DFT (PBEsol) run on NiRuSi₄ in R3̄m, at 3 GPa finished: D(E) averaged from about 0.2 eV below to about 0.2 eV above EF = 0.342 states/eV per atom
PBEsol+U run on double perovskite MoCoBa₂O₆, at 10 GPa finished: D(E) averaged from about 0.2 eV below to about 0.2 eV above EF = 0.419 states/eV per atom, spin polarization near the Fermi level = -100 %, maximum site-projected spin moment = 2.729 μB; vs observed: MoCoBa2O6 (Fm-3m) at ambient pressure: ordered moment = 2 μB (for Co, 4 K, neutron diffraction)